Task: estimate the PBE+D3(BJ) result for P [Cmce, no. 64].
Answer: lattice constant a 3.317 Å, lattice constant b 10.19 Å and lattice constant c 4.182 Å
Experiment gives P (Cmce) a = 3.316, b = 10.484, c = 4.379 Å (orthorhombic black phosphorus (A17), Cmce setting, X-ray diffraction, on the paper's own axes).

Task: estimate the PBE+D3(BJ) result for Bi substituting for Sn in SnO [Pmn21] (6.25% Bi).
Answer: lattice constant a 3.357 Å, lattice constant b 5.698 Å, lattice constant c 3.789 Å, mean distance from the doped site to its 3 nearest neighbours 2.197 Å and change in volume per atom -2.413 %